SiC [P3m1]
functional: LDA
remark: doubtful: it relaxed to a cell whose proportions differ from the given one's by over 8%
volume per atom: 10 A^3/atom
observed: SiC (R3m): volume 10.33 Å³/atom (diffraction)

GaYN2 [Pmc21]
functional: PBE
remark: without LO-TO splitting
highest-frequency Γ mode without LO–TO splitting: 634 cm-1

ZnSiN2 [R3m], +1.6% biaxial strain in (0001), no Poisson relaxation
functional: PET-MAD-S 1.6+D3(BJ) (machine-learned potential)
remark: without LO-TO splitting
highest-frequency Γ mode without LO–TO splitting: 1005 cm-1

PbHfCl6 [Pmma]
functional: rVV10
ΔH_f: -1.4 eV/atom